r²SCAN+D3(BJ) run on Hf4SSe6Te (P3m1), neutral Se vacancy (site 5 of 6), 36-atom cell, from the pure elements finished: defect formation energy = 4.17 eV
r²SCAN-L run on Ti2NbRuAl4 (Pmmm), neutral H interstitial, 32-atom cell finished: density of states within about 0.4 eV of the Fermi level = 0.623 states/eV per atom
r²SCAN run on LaY3Te4 (lanthanum yttrium telluride) (#65), neutral interstitial N atom (N_i), cell size N_atoms = 48 finished: density of states within about 0.4 eV of the Fermi level = 0.569 states/eV per atom
HISS run on WGe2 (tungsten germanide) (#139), Bi-on-W substitution (Bi_W), 1 out of 9 finished: density of states within about 0.4 eV of the Fermi level = 0.227 states/eV per atom
EAM (force field) run on Pt3Ag2 (P-3m1) finished: volume = 15.4 Å³/atom
GGA-PBEsol run on O2Si (#1), neutral interstitial B atom (B_i), Si-rich environment, 24 atoms per supercell finished: defect formation energy = 3.69 eV
r²SCAN run on intermetallic Au3Cu2In (#65) finished: density of states within about 0.4 eV of the Fermi level = 0.279 states/eV per atom
DFT-LDA run on BaAgGaGe2 (I-4m2) finished: volume = 21.8 Å³/atom
HSE run on HfPd9Bi2 (P4/mmm), neutral Pd vacancy (site 4 of 4), 24-atom cell, from the pure elements (remark: doubtful: it includes the strain energy of another functional's geometry) finished: defect formation energy = 1.75 eV
r²SCAN run on stannite Cu2HgGeS4 (I-42m), As substituting for Hg, 1 in 4 (remark: doubtful) finished: net spin moment of the cell = 0.185 μB, largest spin moment on one atom = 0.065 μB
BLYP run on LaPdAuGe2, (100) film, about 9 Å thick (on the ordered crystal's own axes) finished: work function = 3.49 eV
GGA-PBEsol run on CaRuO3 (calcium ruthenium oxide) (#167), (11-20) face, film thickness 8.2 Å finished: density of states within about 0.2 eV of the Fermi level = 0.617 states/eV per atom, spin polarisation near the Fermi level = -7.29 %, largest spin moment on one atom = 0.749 μB
vdW-DF3-opt1 run on intermetallic NiCu2Al3 (#123) finished: density of states within about 0.2 eV of the Fermi level = 0.229 states/eV per atom
PET-OMat-S (machine-learned potential) run on intermetallic Ti3Ir2Pd (#123) finished: bulk modulus = 189 GPa
DFT-LDA run on ordered Hg0.125Zn0.875S (#8), neutral interstitial H atom (H_i), cell size N_atoms = 32 finished: theoretical widest gap near the Fermi level = 1.255 eV, theoretical gap between filled and empty levels = 0.000 eV
MACE-MPA-0 (machine-learned potential) run on LaCu2BiO2Te2 (P4mm), neutral Te vacancy (site 2 of 2), 32-atom cell, from the pure elements finished: defect formation energy = 2.39 eV
GGA-PBEsol run on Ni6S2Si (#107), (100) face, film thickness 5.2 Å finished: surface energy = 1.62 J/m2
r²SCAN run on Ba2SrCl6 (barium strontium chloride) (#71), (100) face, film thickness 10.1 Å finished: theoretical band gap = 5.48 eV
GGA-PBEsol run on BaNiO3 (barium nickel oxide) (#186), Pb-on-Ni substitution (Pb_Ni), 1 out of 6 finished: lattice constant a = 5.637 Å, lattice constant c = 4.987 Å, mean distance from the doped site to its 6 nearest neighbours = 2.177 Å, change in volume per atom = 5.944 %
GGA-PBEsol run on Mg6RhAg2 (P-3m1) finished: volume = 18.1 Å³/atom
HISS run on TeSe2, sheet finished: ionization energy = 5.93 eV
GGA-PBEsol run on Hf4AlC3 (hafnium aluminum carbide) (#194) finished: energy of formation = -0.89 eV/atom
HSE run on intermetallic Ti12Sn3Pb (#44) (remark: doubtful: it includes the strain energy of another functional's geometry) finished: energy of mixing from Ti3Sn and Ti3Pb in the Cmcm structure = 0.216 meV/atom
HSE run on MnPtGe (manganese platinum germanide) (#187) finished: net moment = 1.35 μB/atom; vs observed: MnPtGe (P-62c): saturation moment per atom 1.1 μB (powder, 1.8 K, SQUID magnetometry)